DFT results

PBE+D3(BJ) predicts that MoReS<sub>3</sub>Se in P3m1 (+1.2% (0001) biaxial strain) has a relative change in the (0001) interplanar spacing of -0.741 %. PET-OMat-S (machine-learned potential) predicts that Sr<sub>3</sub>Zr<sub>3</sub>Co<sub>2</sub>Ni<sub>2</sub> in Cm has a lowest zone-centre optic mode frequency (negative when imaginary) of 53.06 cm^-1. PBEsol gives KSrCO3F in P-6m2 (-0.75% uniaxial strain along [0001]) (remark: without LO-TO splitting) a highest optical phonon frequency at Γ of 1430 cm^-1. LDA gives WMoCuAl<sub>5</sub> in P4/mmm (+1.6% (001) biaxial strain) an E(ε) − E(0) of 8.690 meV per atom and a half-trace of the in-plane stress tensor (compression negative) of 5.891 GPa. PET-MAD-S 1.6 (machine-learned potential) gives Zn<sub>6</sub>S<sub>5</sub>Se in P3m1 a formation energy from the elements of -0.99 eV per atom. optB88-vdW gives potassium bromide in Fm-3m (lattice fixed to that of KCl) a theoretical minimum direct energy gap of 5.088 eV. Experimentally, unstrained KBr (Fm-3m) has a band gap of 7.5 eV. HSE03 gives a two-dimensional structure of MnSb<sub>2</sub>F<sub>12</sub> (ε<sub>yy</sub> = +1.5%, other strain components zero, y in-plane and ⊥ shortest lattice vector) a maximum spin magnetic moment on a single atom of 4.292 μB. PET-OMat-S (machine-learned potential) gives CoNi2Al3 in C2/m a mean atomic volume of 11.9 Å³ per atom. HSE06@PBE gives a two-dimensional structure of tin(II) oxide (uniaxial ε = -1.5% along the shortest lattice translation) an EA of 2.18 eV. rigid-ion Morse (force field) gives MgZnSn2O6 in R3 (+1.5% biaxial strain in the (0001) plane) a mean atomic volume of 11.6 Å³ per atom. revPBE gives B2 CuPd in Pm-3m (+1% (001) biaxial strain) a theoretical energy band gap of 0.00 eV. When unstrained CuPd (Pm-3m) is measured, the band gap is 0 eV (metallic, no gap). PET-MAD-S 1.6 (machine-learned potential) predicts that PbSi<sub>4</sub>C<sub>5</sub> in R3m has a Hill-averaged shear modulus G<sub>H</sub> of 127.2 GPa, a VRH-averaged elastic modulus E of 307.9 GPa, a C<sub>11</sub> of 385.3 GPa, a C<sub>12</sub> of 99.78 GPa, a C<sub>13</sub> of 69.65 GPa and a C<sub>33</sub> of 347.4 GPa. PBE gives dizinc stannate in Pbam (-0.5% (001) biaxial strain) (remark: doubtful) a harmonic average of the effective mass of holes over crystal directions of 2.554 m₀. HSE06 predicts that BaZnOS in Cmcm (-1% uniaxial strain along [100]) has a theoretical energy band gap of 3.43 eV. In experiments on unstrained BaZnOS (Cmcm), the optical gap is 3.9 eV (give or take 0.3, at an unstated temperature, by diffuse-reflectance spectroscopy). PBE0@PBE predicts that InAlO<sub>3</sub> in R32 has a theoretical energy band gap of 4.90 eV. PET-OMAD-S (machine-learned potential) predicts that Al<sub>5</sub>NP<sub>2</sub>As<sub>2</sub> in R3m has a Hill-averaged shear modulus G<sub>H</sub> of 30.97 GPa, a VRH-averaged elastic modulus E of 82.85 GPa, a C<sub>11</sub> of 120.0 GPa, a C<sub>12</sub> of 76.18 GPa, a C<sub>13</sub> of 50.01 GPa and a C<sub>33</sub> of 174.6 GPa. PBE gives Mn<sub>2</sub>Fe<sub>5</sub> in R-3m (remark: doubtful) a formation energy from the elements of 0.13 eV per atom. PBEsol gives Sr2RhO4 in I4/mmm (remark: doubtful: it includes the strain energy of another functional's geometry) a formation energy from the elements of -2.01 eV per atom. PET-OMat-S (machine-learned potential) predicts that NiPdSi2 in P21 has a lowest zone-centre optic mode frequency (negative when imaginary) of 77.38 cm^-1. PBE predicts that zinc-blende carborundum (+2.25% (110) biaxial strain) has a crystal density of 3.050 g cm⁻³, a mean nearest-neighbor separation of 1.909 angstrom, a shortest bond length from C to its first coordination sphere of 1.909 angstrom, a maximum distance from C to its first-shell neighbors of 1.934 angstrom and a relative change in the (110) interplanar spacing of -0.550 %. As measured, unstrained SiC (3C, F-43m) has a density of 3.21 g/cm³. PBEsol gives ordered Ge<sub>0.125</sub>Si<sub>0.875</sub> in I-42m a mean atomic volume of 20.4 Å³ per atom. PBEsol gives matlockite-type SrFCl in P4/nmm (+2.4% biaxial strain in the (001) plane) a lowest zone-centre optic mode frequency (negative when imaginary) of 103.9 cm^-1, a mean electronic dielectric constant ε<sub>∞</sub> of 2.963, an isotropically averaged refractive index n(λ → ∞) of 1.721 and a signed birefringence (n<sub>ε</sub> − n<sub>ω</sub>) of -0.013. When unstrained SrFCl (tetragonal, P4/nmm) is measured, the refractive index is 1.651 (at 589 nm, in the basal plane). When unstrained SrFCl (P4/nmm) is measured, the electronic permittivity is 2.71 (in the basal plane). PBEsol gives Ti4Ru5Ni in P4/mmm an average DOS within approximately ±0.2 eV of the Fermi level of 0.782 states/eV per atom and a spin polarization around the Fermi energy of -12.63 %. MACE-MPA-0 (machine-learned potential) predicts that Sc6VTe2 in P-62m has a mean atomic volume of 22.5 Å³ per atom. PBEsol predicts that sinoite (disilicon dinitride oxide) (+3% (100) biaxial strain) has a unit cell dimension a of 8.800 angstrom, a b of 5.687 angstrom, a lattice parameter c of 5.014 angstrom, a crystal density of 2.652 g cm⁻³, a mean nearest-neighbor separation of 1.678 angstrom and a shortest bond length from O to its first coordination sphere of 1.631 angstrom. In experiments on Si2N2O (Cmc21), a = 8.843, b = 5.473, c = 4.835 Å (diffraction, on the paper's own axes). In experiments on unstrained Si2N2O (orthorhombic, Cmc21), the density is 2.81 g/cm³ (theoretical (full) density). vdW-DF-cx gives L12 ScGa<sub>3</sub> an average DOS within approximately ±0.2 eV of the Fermi level of 0.411 states/eV per atom, a Fermi-surface average of v<sub>F</sub> of 7.026 10⁵ m/s, a Hill-averaged shear modulus G<sub>H</sub> of 42.47 GPa, a VRH-averaged elastic modulus E of 108.6 GPa, a C<sub>11</sub> of 140.4 GPa and a C<sub>12</sub> of 52.04 GPa. PBE gives SrPb<sub>2</sub>Zr<sub>2</sub>Nb<sub>2</sub>O<sub>12</sub> in R-3m a mean atomic volume of 14.5 Å³ per atom. PBE gives Fe<sub>3</sub>GaC in Pm-3m a crystal density of 7.786 g cm⁻³, a mean nearest-neighbor separation of 2.036 angstrom, a unit cell dimension a of 3.760 angstrom and an average distance from the Fe site to its 2 nearest neighbors of 1.880 angstrom. PBEsol predicts that AgAl in P-6m2 (-2% (0001) biaxial strain) (remark: doubtful) has an E(ε) − E(0) of 6.702 meV per atom. PBEsol predicts that BaPI in Cc (-2.4% (100) biaxial strain) has a theoretical energy band gap of 0.19 eV. r2SCAN+rVV10 predicts that HfGeTi2O8 in Pmm2 (-3% biaxial strain in the (001) plane, other dimensions held) has a theoretical minimum direct energy gap of 3.249 eV. r²SCAN predicts that Sr<sub>2</sub>HfFeO<sub>6</sub> in Fm-3m (remark: doubtful) has a magnetic moment of 0.20 μB/atom.